Compound  Symmetry  expt.  Functional  Remark  Result
Ni5Mn2O8  No. 71  -  r2SCAN+U  -  largest atom-resolved magnetic moment 4.17 μB; μ_0M_s 0.47 T; FM stabilisation energy against the most favourable competing order -85 meV per magnetic atom
K2La2MnO5  No. 160  -  r2SCAN meta-GGA  -  largest atom-resolved magnetic moment 3.93 μB; μ_0M_s 0.00 T; FM stabilisation energy against the most favourable competing order -94 meV per magnetic atom
GdWRu4Si3  P4/nmm  -  r2SCAN meta-GGA  -  largest atom-resolved magnetic moment 7.06 μB; μ_0M_s 0.00 T; Fermi-level spin polarization magnitude 0.0 %; FM stabilisation energy against the most favourable competing order -1 meV per magnetic atom
EuCdSn  No. 189  -  r2SCAN+rVV10  the magnetic order is undecided  largest atom-resolved magnetic moment 6.85 μB; μ_0M_s 1.00 T; Fermi-level spin polarization magnitude 26 %; FM stabilisation energy against the most favourable competing order 0.0 meV per magnetic atom
Rb2Fe3S4  No. 72  -  r2SCAN meta-GGA  -  largest atom-resolved magnetic moment 3.18 μB; μ_0M_s 0.00 T; FM stabilisation energy against the most favourable competing order -131 meV per magnetic atom
Cs8Mn5F24  No. 123  -  r2SCAN+U  -  largest atom-resolved magnetic moment 4.19 μB; μ_0M_s 0.05 T; FM stabilisation energy against the most favourable competing order -10 meV per magnetic atom
MgCr2Te4  No. 227  -  r2SCAN meta-GGA  -  largest atom-resolved magnetic moment 3.19 μB; μ_0M_s 0.36 T
NaCr2H5  No. 107  -  r2SCAN meta-GGA  -  largest atom-resolved magnetic moment 2.30 μB; μ_0M_s 0.00 T; Fermi-level spin polarization magnitude 0.0 %; FM stabilisation energy against the most favourable competing order -317.5 meV per magnetic atom
CsFeSe2  No. 122  -  r2SCAN+rVV10  -  largest atom-resolved magnetic moment 3.42 μB; μ_0M_s 0.00 T
Mn4Mo3O13  No. 215  -  r2SCAN+U  -  largest atom-resolved magnetic moment 4.02 μB; μ_0M_s 0.00 T; FM stabilisation energy against the most favourable competing order -12.1 meV per magnetic atom
Pa2UBi  P4/mmm  -  r2SCAN meta-GGA  -  largest atom-resolved magnetic moment 1.92 μB; μ_0M_s 0.00 T; Fermi-level spin polarization magnitude 0.0 %; FM stabilisation energy against the most favourable competing order -65 meV per magnetic atom
wolframite-type nickel(II) tungstate  -  ordered moment 2.25 μB (single crystal, for Ni, single-crystal neutron diffraction)  r2SCAN+U  -  largest atom-resolved magnetic moment 1.70 μB; μ_0M_s 0.00 T; FM stabilisation energy against the most favourable competing order -8 meV per magnetic atom
Cs2NaYbCl6  No. 225  -  r2SCAN meta-GGA  -  largest atom-resolved magnetic moment 0.89 μB; μ_0M_s 0.00 T; FM stabilisation energy against the most favourable competing order -1 meV per magnetic atom
cubic lanthanum manganite  -  LaMnO3 (orthorhombic, Pnma): ordered moment 3.7 μB (for Mn, 4.2 K)  r2SCAN meta-GGA  -  largest atom-resolved magnetic moment 3.33 μB; μ_0M_s 0.79 T; Fermi-level spin polarization magnitude 100 %
CsFe2As2  No. 139  -  r2SCAN+rVV10  -  largest atom-resolved magnetic moment 2.86 μB; μ_0M_s 0.00 T; Fermi-level spin polarization magnitude 0.0 %; FM stabilisation energy against the most favourable competing order -338 meV per magnetic atom
Cu3PtO4  P2/c  -  r2SCAN meta-GGA  -  largest atom-resolved magnetic moment 0.59 μB; μ_0M_s 0.00 T; FM stabilisation energy against the most favourable competing order -25 meV per magnetic atom